According to DFT (PBEsol), AgInSe4Zn2 [I-42m] has a ΔHf of -0.51 eV/atom.
Experiment gives FePS3 (C2/m) an ordered moment of 4.52 μB (monoclinic layered, single crystal, for Fe, 2 K, single-crystal neutron diffraction). According to DFT (LDA), FePS3 [C2/m] (remark: not the ground state) has a highest spin moment of any atom of 2.963 μB.
At the PET-OMAD-S (machine-learned potential) level, In2GaP3 [I-4m2] (on the lattice of In2GaAs3) shows a min. optical phonon freq. at Γ (imag. as negative) of 68.05 1/cm.
At the DFT (PBE) level, HfZr3O8 [Pmmm] (on the lattice of HfTi3O8) (remark: doubtful) shows an electron band mass of 0.70 m0.
At the DFT (LDA) level, S2Ti [P-3m1] (+1% equibiaxial strain in (0001)) shows a min. optical phonon freq. at Γ (imag. as negative) of 165.9 1/cm.
In experiments on PtTe2 (P-3m1), the volume is 24.43 Å³/atom (diffraction). According to PBE+D3(BJ), PtTe2 [P-3m1] has an average volume per atom of 24.1 Å³ per atom.
According to MACE-MPA-0 (machine-learned potential), AlNNb [P31m] has a min. optical phonon freq. at Γ (imag. as negative) of 147.7 1/cm.
At the DFT (PBEsol) level, CaMnO6SrTi [Pmmm] (biaxially strained by +1.5% in the (001) plane, cell otherwise fixed) shows a mean nearest-neighbour distance of 2.059 angstrom, a minimum first-shell coordination distance d_min of Ti of 1.941 angstrom and a largest Ti–ligand distance in the first coordination shell of 1.945 angstrom.
At the DFT (r2SCAN) level, GaGeHSr [P3m1] (-2% equibiaxial strain in (10-10)) shows an average volume per atom of 18.7 Å³ per atom.
Experimentally, unstrained Cl6Cs2InNa (Fm-3m) has an optical gap of 4.9 eV (powder, UV-vis absorption). According to GLLB-SC, double perovskite Cl6Cs2InNa (+0.8% equibiaxial strain in (001)) has a calculated direct band gap of 5.920 eV.
At the PET-OMAD-S (machine-learned potential) level, AlN3ScY [C2/m] (remark: without LO-TO splitting) shows a highest-frequency Γ mode without LO–TO splitting of 760 1/cm.
According to DFT (r2SCAN), CdSSeZn [P3m1] (remark: without LO-TO splitting) has a highest-frequency Γ mode without LO–TO splitting of 280 1/cm.
At the EAM (force field) level, Co3Fe2Pd3 [P4mm] shows a bulk modulus of 181 GPa.
According to DFT (PBEsol), CoNiSi4 [R-3m] (+1.5% strain along the [0001] axis, no transverse cell relaxation) has a calculated bandgap energy of 0.00 eV.
According to DFT (PBE), delafossite CoO2Pd (under 3 GPa) has an average volume per atom of 10.4 Å³ per atom.
According to DFT (r2SCAN), Mo2TaW3 [Cm] (-1% axial strain in the [010] direction) has a largest Mo–ligand distance in the first coordination shell of 2.774 angstrom and a mean transverse strain ε_trans of 0.310 %.